| compound | symmetry | system | observed | theory | mean atomic volume [Å^3/atom] |
|---|---|---|---|---|---|
| KRbCs3I5 | R3m, No. 160 | - | - | r2SCAN+rVV10 | 44.2 |
| Fe2CaP2 | I4/mmm, No. 139 | spin-paired calculation | Fe2CaP2 (I4/mmm): volume 14.84 Å³/atom (diffraction) | DFT (r2SCAN) | 14.4 |
| Y2Tl3O2 | I4/mmm | - | - | r2SCAN+rVV10 | 21.2 |
| In3SrBa2 | P-3m1, No. 164 | - | - | DFT (r2SCAN) | 37.0 |
| Tl8B2Se6BrCl | P1, No. 1 | - | - | DFT (r2SCAN) | 29.8 |
| NiLa2Ge | Amm2, No. 38 | - | - | DFT (r2SCAN) | 25.4 |
| NaMnP | P4/nmm | - | - | r2SCAN+rVV10 | 18.4 |
| KTaWO6 | Ima2 | - | - | r2SCAN+rVV10 | 15.5 |
| InTlSe2 | I4/mcm, No. 140 | - | volume 27.77 Å³/atom (diffraction) | HSE06+D3 | 26.6 |
| Zn2Ni3Ca | P6/mmm, No. 191 | - | - | DFT (r2SCAN) | 14.6 |
| NO2Cl | P21 | - | - | optB86b-vdW | 17.6 |
| RuCo2Hf3 | P-3m1, No. 164 | - | - | DFT (r2SCAN) | 16.3 |
| Zn2ThLa | P4/mmm, No. 123 | - | - | DFT (r2SCAN) | 25.4 |
| In2SeS | R-3m, No. 166 | - | - | DFT (r2SCAN) | 23.8 |
| YbHF | P-62m, No. 189 | - | - | DFT (r2SCAN) | 11.6 |
| Yb4As2O | I4/mmm | - | - | DFT (r2SCAN) | 21.9 |
| Ti2AlC MAX phase | P63/mmc | - | - | DFT (PBEsol) | 13.6 |
| Cu2Sr2NaI2 | P-6m2, No. 187 | - | - | DFT (r2SCAN) | 30.6 |
| Li2PdPt | P-6m2 | - | - | DFT (r2SCAN) | 13.6 |
| AlGaPt2Nb2 | P-4m2, No. 115 | - | - | hybrid DFT (HSE06) | 18.2 |
| KHCO3 | P1, No. 1 | - | - | DFT (r2SCAN) | 13.3 |
| ZrO(SO4) | C2/c | - | - | DFT (r2SCAN) | 13.8 |
| MgZn2-type Tc2Sc | - | - | - | DFT (r2SCAN) | 16.8 |
| PtGe2 | Pnnm, No. 58 | - | volume 17.39 Å³/atom (diffraction) | DFT (r2SCAN) | 17.7 |